First-principles data

Crystal & Space group & Functional & Remark & Result & experimental value \\
\hline
Cs$_{2}$Ag$_{2}$SeTe & P$\bar{6}$m2, no. 187 & MACE-MPA-0 (machine-learned potential) & - & elastic constant C44 9.64 GPa; Poisson's ratio (Hill average) 0.254; longitudinal speed of sound in a polycrystal 2.698 km/s; transverse speed of sound in a polycrystal 1.548 km/s; elastic Debye temperature 154.3 K & - \\
Ga$_{2}$Al$_{3}$P$_{3}$Sb$_{2}$ & R3m, no. 160 & SevenNet-l3i5 (machine-learned potential) & - & elastic constant C44 27.37 GPa; Poisson's ratio (Hill average) 0.294; Vickers hardness (empirical estimate) 4.587 GPa; longitudinal speed of sound in a polycrystal 5.208 km/s; transverse speed of sound in a polycrystal 2.816 km/s; elastic Debye temperature 323.8 K & - \\
BaAg$_{2}$PtAu & I4mm, no. 107 & MACE-MPA-0 (machine-learned potential) & - & elastic constant C44 20.22 GPa; Poisson's ratio (Hill average) 0.358; longitudinal speed of sound in a polycrystal 2.859 km/s; transverse speed of sound in a polycrystal 1.343 km/s; elastic Debye temperature 155.5 K & - \\
In$_{3}$Ga$_{3}$As$_{4}$P$_{2}$ & P3m1, no. 156 & PET-MAD-S 1.6 (machine-learned potential) & - & elastic constant C44 29.66 GPa; Poisson's ratio (Hill average) 0.271; Vickers hardness (empirical estimate) 5.045 GPa; longitudinal speed of sound in a polycrystal 4.556 km/s; transverse speed of sound in a polycrystal 2.554 km/s; elastic Debye temperature 290.5 K & - \\
CaYZn$_{2}$Ge$_{2}$ & P$\bar{3}$m1, no. 164 & PET-OMat-S (machine-learned potential) & - & elastic constant C44 38.84 GPa; Poisson's ratio (Hill average) 0.212; longitudinal speed of sound in a polycrystal 4.746 km/s; transverse speed of sound in a polycrystal 2.871 km/s; elastic Debye temperature 340.2 K & - \\
K$_{2}$MgSiS$_{4}$ & I$\bar{4}$2m, no. 121 & MACE-MPA-0 (machine-learned potential) & - & elastic constant C44 8.38 GPa; Poisson's ratio (Hill average) 0.283; longitudinal speed of sound in a polycrystal 4.442 km/s; transverse speed of sound in a polycrystal 2.442 km/s; elastic Debye temperature 280.0 K & - \\
In$_{3}$GaB$_{2}$P$_{6}$ & P3m1, no. 156 & GGA-PBEsol & - & elastic constant C44 35.42 GPa; Poisson's ratio (Hill average) 0.294; Vickers hardness (empirical estimate) 5.862 GPa; longitudinal speed of sound in a polycrystal 5.506 km/s; transverse speed of sound in a polycrystal 2.975 km/s; elastic Debye temperature 366.6 K & - \\
Ca$_{2}$MgNBi & P4/mmm, no. 123 & PET-OMAD-S (machine-learned potential) & - & elastic constant C44 65.13 GPa; Poisson's ratio (Hill average) 0.183; longitudinal speed of sound in a polycrystal 5.001 km/s; transverse speed of sound in a polycrystal 3.115 km/s; elastic Debye temperature 371.7 K & - \\
KHSe & R3m, no. 160 & GGA-PBEsol & - & elastic constant C44 9.65 GPa & - \\
Ag2ZnSiS4 & I-4 & SevenNet-0 (machine-learned potential) & - & elastic constant C44 19.49 GPa; Poisson's ratio (Hill average) 0.368; longitudinal speed of sound in a polycrystal 4.221 km/s; transverse speed of sound in a polycrystal 1.927 km/s; elastic Debye temperature 233.1 K & - \\
Cd2Hg2STe3 & P3m1 & DFT-LDA & - & elastic constant C44 11.66 GPa; Poisson's ratio (Hill average) 0.369; longitudinal speed of sound in a polycrystal 3.103 km/s; transverse speed of sound in a polycrystal 1.413 km/s; elastic Debye temperature 150.4 K & - \\
In$_{6}$N$_{2}$P$_{3}$As & P3m1, no. 156 & GGA-PBEsol & - & elastic constant C44 25.27 GPa; Poisson's ratio (Hill average) 0.327; Vickers hardness (empirical estimate) 4.379 GPa; longitudinal speed of sound in a polycrystal 4.535 km/s; transverse speed of sound in a polycrystal 2.298 km/s; elastic Debye temperature 272.5 K & - \\
Pt$_{6}$AlGe & I$\bar{4}$2m, no. 121 & MACE-MPA-0 (machine-learned potential) & - & elastic constant C44 68.54 GPa; Poisson's ratio (Hill average) 0.381; longitudinal speed of sound in a polycrystal 4.166 km/s; transverse speed of sound in a polycrystal 1.826 km/s; elastic Debye temperature 247.3 K & - \\
CsKRbLaI$_{6}$ & R3, no. 146 & GGA-PBEsol & - & elastic constant C44 2.96 GPa; highest zone-centre vibration of the computed cell 134.4 cm⁻¹; energy of mixing from CsRb2LaI6 and CsK2LaI6 in the R3 structure -1.222 meV/atom; Poisson's ratio (Hill average) 0.367; longitudinal speed of sound in a polycrystal 1.691 km/s; transverse speed of sound in a polycrystal 0.774 km/s & - \\
Mg$_{2}$AgInS$_{4}$ & I$\bar{4}$2m, no. 121 & MACE-MPA-0 (machine-learned potential) & - & elastic constant C44 25.86 GPa; Poisson's ratio (Hill average) 0.365; longitudinal speed of sound in a polycrystal 4.629 km/s; transverse speed of sound in a polycrystal 2.133 km/s; elastic Debye temperature 247.2 K & - \\
Heusler TiCu2In & Fm-3m & GGA-PBEsol & - & elastic constant C44 91.38 GPa; Poisson's ratio (Hill average) 0.330; longitudinal speed of sound in a polycrystal 4.995 km/s; transverse speed of sound in a polycrystal 2.519 km/s; elastic Debye temperature 343.7 K & - \\
Sn2Ge3SiN8 & R3m & PET-OMat-S (machine-learned potential) & - & elastic constant C44 117.0 GPa; Poisson's ratio (Hill average) 0.231; Vickers hardness (empirical estimate) 18.88 GPa; longitudinal speed of sound in a polycrystal 7.490 km/s; transverse speed of sound in a polycrystal 4.430 km/s; elastic Debye temperature 655.3 K & - \\
Ga$_{2}$GeSe & I$\bar{4}$2d, no. 122 & MACE-MPA-0+D3(BJ) (machine-learned potential) & - & elastic constant C44 25.94 GPa; Poisson's ratio (Hill average) 0.345; longitudinal speed of sound in a polycrystal 4.022 km/s; transverse speed of sound in a polycrystal 1.954 km/s; elastic Debye temperature 227.6 K & - \\
LiZrIrPb & F$\bar{4}$3m, no. 216 & GGA-PBEsol & - & elastic constant C44 85.16 GPa; Poisson's ratio (Hill average) 0.305; longitudinal speed of sound in a polycrystal 4.308 km/s; transverse speed of sound in a polycrystal 2.281 km/s; elastic Debye temperature 294.3 K & - \\
GaIn$_{6}$N$_{2}$As$_{5}$ & R3m, no. 160 & PET-OMat-S (machine-learned potential) & - & elastic constant C44 22.99 GPa; Poisson's ratio (Hill average) 0.306; Vickers hardness (empirical estimate) 3.868 GPa; longitudinal speed of sound in a polycrystal 4.048 km/s; transverse speed of sound in a polycrystal 2.141 km/s; elastic Debye temperature 244.8 K & - \\
NaBiS2 & R3m & PET-OMAD-S (machine-learned potential) & - & elastic constant C44 8.23 GPa; Poisson's ratio (Hill average) 0.317; longitudinal speed of sound in a polycrystal 3.487 km/s; transverse speed of sound in a polycrystal 1.804 km/s; elastic Debye temperature 208.4 K & - \\
TaVNi$_{2}$Al$_{2}$ & P$\bar{4}$m2, no. 115 & vdW-DF3-opt2 & - & elastic constant C44 75.02 GPa; Poisson's ratio (Hill average) 0.285; longitudinal speed of sound in a polycrystal 5.951 km/s; transverse speed of sound in a polycrystal 3.262 km/s; elastic Debye temperature 438.9 K & - \\
YVO4 & I41/amd & GGA-PBEsol & - & elastic constant C44 45.87 GPa; highest zone-centre vibration of the computed cell 899.4 cm⁻¹; Poisson's ratio (Hill average) 0.337; longitudinal speed of sound in a polycrystal 6.925 km/s; transverse speed of sound in a polycrystal 3.437 km/s; elastic Debye temperature 486.6 K & C44 = 48.2 GPa (zircon, 300 K, ultrasonic); YVO4 (I41/amd): Poisson's ratio = 0.33 (single crystal, Nd-doped) \\
ZrPdCuSn & F$\bar{4}$3m, no. 216 & GGA-PBEsol & - & elastic constant C44 64.67 GPa; Poisson's ratio (Hill average) 0.395 & - \\
Mg$_{2}$CdZn$_{2}$Se$_{5}$ & R3m, no. 160 & PET-OMat-S (machine-learned potential) & - & elastic constant C44 15.35 GPa; Poisson's ratio (Hill average) 0.330; longitudinal speed of sound in a polycrystal 4.078 km/s; transverse speed of sound in a polycrystal 2.055 km/s; elastic Debye temperature 231.1 K & - \\
Ni3Ag3Sn2 & P-6m2 & SevenNet-l3i5 (machine-learned potential) & - & elastic constant C44 26.83 GPa; Poisson's ratio (Hill average) 0.386; longitudinal speed of sound in a polycrystal 3.943 km/s; transverse speed of sound in a polycrystal 1.702 km/s; elastic Debye temperature 226.3 K & - \\
Al$_{2}$LaInSi & I4mm, no. 107 & PET-OMat-S (machine-learned potential) & doubtful: it relaxed to a cell whose proportions differ from the given one's by over 8% & elastic constant C44 13.79 GPa; Poisson's ratio (Hill average) 0.385 & - \\
W2GeP & P4mm & PET-OMAD-S (machine-learned potential) & - & elastic constant C44 156.0 GPa; Poisson's ratio (Hill average) 0.237; longitudinal speed of sound in a polycrystal 5.452 km/s; transverse speed of sound in a polycrystal 3.199 km/s; elastic Debye temperature 434.1 K & - \\
Hg$_{3}$ZnSe$_{3}$Te & R3m, no. 160 & PET-OMAD-S (machine-learned potential) & - & elastic constant C44 13.52 GPa; highest zone-centre vibration of the computed cell 193.0 cm⁻¹; Poisson's ratio (Hill average) 0.357; longitudinal speed of sound in a polycrystal 3.038 km/s; transverse speed of sound in a polycrystal 1.434 km/s; elastic Debye temperature 157.4 K & - \\
Sc$_{2}$InAl$_{3}$N$_{6}$ & P$\bar{3}$m1, no. 164 & PET-OMAD-S (machine-learned potential) & - & elastic constant C44 123.2 GPa; Poisson's ratio (Hill average) 0.232; longitudinal speed of sound in a polycrystal 8.878 km/s; transverse speed of sound in a polycrystal 5.247 km/s; elastic Debye temperature 804.7 K & - \\
InAl$_{2}$P$_{2}$As & P3m1, no. 156 & PET-MAD-S 1.6 (machine-learned potential) & - & elastic constant C44 33.07 GPa; Poisson's ratio (Hill average) 0.276; Vickers hardness (empirical estimate) 5.595 GPa; longitudinal speed of sound in a polycrystal 5.704 km/s; transverse speed of sound in a polycrystal 3.172 km/s; elastic Debye temperature 370.0 K & - \\
In$_{2}$Al$_{3}$P$_{4}$Sb & R3m, no. 160 & PET-OMat-S (machine-learned potential) & - & elastic constant C44 29.63 GPa; Poisson's ratio (Hill average) 0.278; Vickers hardness (empirical estimate) 4.946 GPa; longitudinal speed of sound in a polycrystal 5.344 km/s; transverse speed of sound in a polycrystal 2.963 km/s; elastic Debye temperature 337.2 K & - \\